Computed values

Fe₃Co₄PtPd₄ intermetallic in Pmm2, -2.25% biaxial strain in the (010) plane by PBEsol => near-Fermi-level density of states (DOS, window half-width ≈ 0.4 eV) 0.856 states/eV per atom, spin polarization P close to the Fermi level -53.31 %, largest on-site spin moment 2.958 μB, E(ε) − E(0) 12.06 meV/atom, average in-plane normal stress (+ tensile, − compressive) -6.977 GPa
GeSi₃C₃Sn in Cm, +2.25% biaxial strain in the (001) plane by r2SCAN => atomic volume 14.5 Å³ per atom
titanium tantalum tungsten silicide (TiTaWSi₆) in P2, +1.5% uniaxial strain along [001] by SCAN => near-Fermi-level density of states (DOS, window half-width ≈ 0.2 eV) 0.326 states/eV per atom
gallium aluminum phosphide (GaAlP₂) in R3m by GFN1-xTB (tight binding) => atomic volume 21.9 Å³ per atom
trigonal Li₂ZrF₆, -0.5% biaxial strain in the (0001) plane by PBEsol => E(ε) − E(0) 0.184 meV/atom, average in-plane normal stress (+ tensile, − compressive) -0.518 GPa
Zn₂NCl in P-4m2 by PBEsol => theoretical density 4.408 g/cm3, average nearest-neighbor distance 2.117 Å, lattice constant a 3.329 Å, c lattice constant 6.126 Å, average of the 2 shortest interatomic distances from the Zn site 1.936 Å
Na₇AgB₄O₁₀ in P1 by PBE+D3(BJ) (remark: doubtful) => hole effective mass (harmonic mean over directions) 8.440 m0
CuAu-I-type Ga₂SbAs, -0.8% biaxial strain in the (110) plane by LDA => E(ε) − E(0) 0.961 meV/atom, average in-plane normal stress (+ tensile, − compressive) -0.802 GPa
InSb in Pmmn by PBE => atomic volume 28.9 Å³ per atom [expt.: InSb (F-43m): volume = 34.12 Å³/atom (diffraction)]
cubic BaZrO₃ in Pm-3m, started as Amm2 by LDA => calculated smallest valence-to-conduction band gap at the same k-point 3.274 eV [expt.: smallest direct gap = 5.3 eV (cubic perovskite, Gamma-Gamma)]
Co2Cu2Al in Imm2, -1.5% uniaxial strain along [100] by r2SCAN => net magnetic moment μ 0.60 μB/atom
HfNbV2O8 in P2 by PBEsol => calculated band gap 0.00 eV
Ba2HfZrO6 in P4/mmm, at 4.5 GPa by PBE0@PBE => calculated band gap 5.94 eV
h-ScN in P6₃/mmc by PBEsol => frequency of the lowest Γ-point optical mode (negative values denote imaginary frequencies) 240.1 1/cm
AgCuS in Pnma, +0.5% uniaxial strain along [010] by PBE => lattice constant a 8.328 Å, b 4.045 Å, c lattice constant 6.625 Å, theoretical density 6.057 g/cm3, average nearest-neighbor distance 2.332 Å, minimum distance from Cu to its nearest neighbors 2.259 Å [expt.: unstrained AgCuS (stromeyerite, Cmcm): density = 6.194 g/cm³ (X-ray density)]
TiCo₂Al intermetallic in P4/mmm, -0.8% uniaxial strain along [001] by LDA => near-Fermi-level density of states (DOS, window half-width ≈ 0.2 eV) 0.625 states/eV per atom, mean Fermi speed 3.039 10⁵ m/s, E(ε) − E(0) 0.282 meV/atom, stress along the uniaxial loading direction (positive for tension) -2.047 GPa
Ba2MgCl4I2 in I4/mmm, at 1 GPa by PBEsol => lattice constant a 7.792 Å, c lattice constant 10.30 Å, theoretical density 3.689 g/cm3, average nearest-neighbor distance 2.649 Å, minimum distance from Mg to its nearest neighbors 2.363 Å, longest Mg–neighbour distance in the first coordination sphere 2.363 Å
In₆Te₂Se₃S in Cm by PBE+D3 => electron effective mass 0.10 m0
SnPt2S3Se3 in P3m1, +0.75% uniaxial strain along [11-20] by GLLB-SC => calculated smallest valence-to-conduction band gap at the same k-point 1.172 eV
ZrPI, sheet by r2SCAN => electron effective mass 0.62 m0
calcium zinc oxide (CaZn₃O₄) in I-42m, -0.5% uniaxial strain along [100] by PBEsol => electron effective mass 0.26 m0
rubidium manganese chromium fluoride (RbMnCrF₆) in Imma by PBE+U => largest on-site spin moment 4.670 μB
Ge₂Al₂Te₅ in P-3m1, at 1 GPa by SCAN => calculated band gap 0.00 eV
body-centered cubic Mo by LDA => bulk elastic modulus 291 GPa [expt.: bulk modulus = 262.6 GPa (bcc, 298 K)]
Ba2Sb in I4/mmm by PET-OMAD-S (machine-learned potential) => Hill shear modulus 14.50 GPa, Young's modulus (Voigt–Reuss–Hill average) 36.34 GPa, elastic stiffness coefficient c11 40.33 GPa, elastic stiffness coefficient c12 11.10 GPa, elastic stiffness coefficient c13 15.81 GPa, elastic stiffness coefficient c33 60.23 GPa
zinc-blende InP in F-43m, +2% biaxial strain in the (001) plane by PBEsol => atomic volume 25.7 Å³ per atom [expt.: unstrained InP (F-43m): volume = 25.03 Å³/atom (diffraction)]
strontium calcium ruthenium oxide (SrCaRu₂O₆) in I-42m, +3% biaxial strain in the (001) plane, other dimensions held by PBEsol => calculated band gap 0.00 eV
HfSiC₂ in P3m1, P3m1 order with 12% unlike pairs by MACE-MPA-0 (machine-learned potential) => atomic volume 13.2 Å³ per atom
TaWRu₃Co₃ intermetallic in P4mm, +0.75% biaxial strain in the (001) plane by optB88-vdW => atomic volume 13.3 Å³ per atom
Ga₃Al₂PAs₄ in R3m by GFN1-xTB (tight binding) => atomic volume 22.7 Å³ per atom
VPtSe₂Te₂ in P2/m by PBE+D3(BJ) => net magnetic moment μ 0.24 μB/atom
sodium oxide (NaO) in Immm by optB86b-vdW => electron effective mass 0.77 m0